DFT results

According to SCAN+rVV10, wurtzite HgS in P63mc has a formation energy of -0.19 eV atom⁻¹. Experimentally, HgS (cinnabar, P3121) has a formation enthalpy of -13.9 kcal/mol (red form).
According to GW (G0W0 from HSE06), Mg2CdZn3Te6 in P3m1 (+2.4% biaxial strain in the (0001) plane) has a calculated minimum direct band gap of 2.376 eV.
At the r2SCAN meta-GGA level, Ta5ZrC3 in P3m1 shows a formation energy of -0.70 eV atom⁻¹.
At the TASK level, zinc silicon nitride in I$\bar{4}$2d, tetragonal shows a calculated minimum direct band gap of 4.558 eV.
According to TPSS, ordered Sn$_{0.2}$Ge$_{0.4}$Si$_{0.4}$ in Cm, monoclinic (remark: doubtful: the gap is so narrow that the bands may be crossed or inverted) has a calculated minimum direct band gap of 0.317 eV.
According to r2SCAN meta-GGA, AgAu$_{6}$Li in Cmmm, orthorhombic (uniaxial strain ε = -1.5% along [010]) has a density of states within about 0.2 eV of the Fermi energy of 0.280 states/eV per atom, a strain energy per atom of 0.562 meV atom⁻¹ and an axial stress under uniaxial loading (tensile positive) of -0.674 GPa.
According to DFT-LDA, Co$_{2}$GeLa$_{2}$Si in P4mm, tetragonal has a density of states within about 0.2 eV of the Fermi energy of 0.668 states/eV per atom, a DOS spin polarization near E$_{F}$ of 8.94 % and a largest single-site spin moment (m$_{max}$) of 0.417 μ_B.
At the r2SCAN meta-GGA level, Mg$_{2}$PdPtSi$_{4}$Sr$_{2}$ in C222, orthorhombic (ε$_{biax}$ = +1.5% in the (100) plane) (remark: without LO-TO splitting) shows a highest optical phonon frequency at Γ of 371 cm^-1.
According to SevenNet-0 (machine-learned potential), bismuth orthoniobate in C2/c, monoclinic has a cell volume per atom of 13.8 Å^3/atom. In experiments on BiNbO4 (P-1), the volume is 13.55 Å³/atom (diffraction).
According to DFT-LDA, Hf$_{2}$Se$_{4}$SnTe$_{2}$ in C2/m, monoclinic (remark: doubtful: it includes the strain energy of another functional's geometry) has a formation energy referenced to the C2/m phases of Hf$_{3}$Se$_{4}$Te$_{2}$ and Sn$_{3}$Se$_{4}$Te$_{2}$ of 53.91 meV atom⁻¹.
At the DFT-LDA level, Hf3ZrMo6Cr2 in R3m shows a density of states within about 0.4 eV of the Fermi energy of 0.681 states/eV per atom.
At the DFT (PBEsol) level, O$_{6}$PSbSr in P312, trigonal shows a VRH shear modulus G of 59.47 GPa, a Young's modulus E in the Hill approximation of 153.2 GPa, a C11 of 280.7 GPa, a C12 of 124.9 GPa and a C13 of 57.18 GPa.